We ran DFT-HSE06 on monoclinic Ga₂Al₂AsSb₃ [Cm, no. 8] and found that its calculated minimum direct band gap is 1.034 eV.

We ran HSE06+D3 on a sheet of InSbS2Se [P21/m] (1 layer) and found that its calculated minimum direct band gap is 2.295 eV.

When a (001) slab of orthorhombic KLiO [Cmce, no. 64] (film thickness 12.8 Å) is calculated with WC, the calculated minimum direct band gap is 2.110 eV.

We ran GW (G₀W₀@r2SCAN) on a sheet of ScGeBiTe4 [R3m] (1 layer) and found that its calculated minimum direct band gap is 1.493 eV.

When a 2D sheet of tungstenite (WS₂) [P6₃/mmc, no. 194] (N = 2 layers) is calculated with HSE06@PBE, the calculated minimum direct band gap is 2.313 eV. Measurements on bulk WS2 (P63/mmc) find a smallest direct gap of 1.98 eV (300 K, A exciton transition energy, exciton binding not added).

We ran sX-LDA on a (112̄0) slab of rhombohedral Mg₃N₂ [R3̄c, no. 167] (film thickness 8.1 Å) and found that its calculated minimum direct band gap is 0.892 eV. In experiments on bulk Mg3N2 (Ia-3), the band gap is 2.8 eV.

When rhombohedral ordered Zr₀.₇₅Ti₀.₂₅Se₂ [R3̄m, no. 166] is calculated with HSE06+D3, the calculated minimum direct band gap is 0.639 eV.

When monoclinic Sc₂BiSbTe₆ [Pm, no. 6] is calculated with r2SCAN+rVV10, the calculated minimum direct band gap is 0.975 eV.

We ran DFT-HSE06 on a (112̄0) slab of rhombohedral ZnSe [R3m, no. 160] (film thickness 8.0 Å) and found that its calculated minimum direct band gap is 3.021 eV. Measurements on bulk ZnSe (F-43m) find a band gap of 2.69 eV (bulk, UV-Vis absorption).

We ran DFT-HSE06 on a (100) slab of orthorhombic YbMgGe [Pnma, no. 62] (film thickness 3.6 Å) and found that its calculated minimum direct band gap is 0.600 eV.

When monoclinic MgSbSe₂I [C2/m, no. 12] is calculated with GW (G₀W₀@PBEsol), the calculated minimum direct band gap is 1.983 eV.

When a (110) slab of tetragonal Pb₄GeSe₅ [I4, no. 79] (film thickness 13.4 Å) is calculated with HSEsol, the calculated minimum direct band gap is 1.457 eV. When bulk Pb4GeSe5 (alloy, Fm-3m) is measured, the band gap is 0.35 eV (300 K).

When a sheet of In2ZrSe3 [P21/m] (1 layer) is calculated with r2SCAN+rVV10+SOC, the calculated minimum direct band gap is 0.569 eV.

When the (100) surface of CsLiCl2 [P4/nmm] (12.1 Å film) is calculated with HISS, the calculated minimum direct band gap is 6.637 eV.

We ran HISS+SOC on a (110) slab of tetragonal Pb₂Sn₂S₃Se [P4mm, no. 99] (film thickness 11.7 Å) and found that its calculated minimum direct band gap is 1.742 eV.

When the (001) surface of Fr5HF4 [I4/m] (6.1 Å film) is calculated with DFT-HSE06, the calculated minimum direct band gap is 3.224 eV.

We ran HISS on CsRbAuP [Ama2] and found that its calculated minimum direct band gap is 1.674 eV.

When a (010) slab of monoclinic Ga₆PAs₅ [Cm, no. 8] (film thickness 6.0 Å) is calculated with HSE06@PBE, the calculated minimum direct band gap is 1.294 eV.

We ran DFT-HSE06 on a (100) slab of tetragonal Rb₂N₃I [P4/mbm, no. 127] (film thickness 9.3 Å) and found that its calculated minimum direct band gap is 4.805 eV.

We ran DFT-r2SCAN on monoclinic AlNbO₄ and found that its calculated minimum direct band gap is 4.266 eV.

When a (100) slab of monoclinic Pb₄SnSe₅ [C2/m, no. 12] (film thickness 12.4 Å) is calculated with DFT-HSE06, the calculated minimum direct band gap is 1.206 eV.

We ran HISS on tetragonal NaCd₂InS₄ [I4̄2m, no. 121] and found that its calculated minimum direct band gap is 2.995 eV and its hole eff. mass (directional harmonic avg.) is 0.581 m₀.

We ran HISS on tetragonal Pb₃SnSe₄ [P4/mmm, no. 123] and found that its calculated minimum direct band gap is 0.324 eV.

When a (001) film of PbF3 (about 9 Å thick) is calculated with HISS, the calculated minimum direct band gap is 4.612 eV.

We ran DFT-HSE06 on a (010) slab of monoclinic Cd₃Hg₂Se₂Te₃ [Cm, no. 8] (film thickness 6.7 Å) and found that its calculated minimum direct band gap is 1.821 eV.

When orthorhombic HgSe [Pmn2₁, no. 31] is calculated with DFT-PBEsol, the calculated minimum direct band gap is 0.309 eV. When HgSe (F-43m) is measured, the band gap is 0.0 eV (zero-gap material).

We ran DFT-HSE06 on tetragonal Cd₂OSe [I4̄2d, no. 122] and found that its calculated minimum direct band gap is 0.833 eV.

When a (001) slab of cubic CdHfF₆ [Fm3̄m, no. 225] (film thickness 12.6 Å) is calculated with DFT-PBEsol, the calculated minimum direct band gap is 5.283 eV.

We ran DFT-HSE06 on tetragonal ordered MgS₀.₈Se₀.₂ [I4/mmm, no. 139] and found that its calculated minimum direct band gap is 3.671 eV and its hole eff. mass (directional harmonic avg.) is 0.471 m₀.

When a (311) slab of cubic Ag₃Te [Pm3̄m, no. 221] (film thickness 7.7 Å) is calculated with DFT-HSE06, the calculated minimum direct band gap is 0.671 eV.

When a (112̄0) slab of trigonal Ga₄NP₂Sb [P3m1, no. 156] (film thickness 3.8 Å) is calculated with BLYP, the calculated minimum direct band gap is 2.005 eV.

When the (11-20) surface of RbAlSbH [R3m] (17.5 Å film) is calculated with sX-LDA, the calculated minimum direct band gap is 1.674 eV.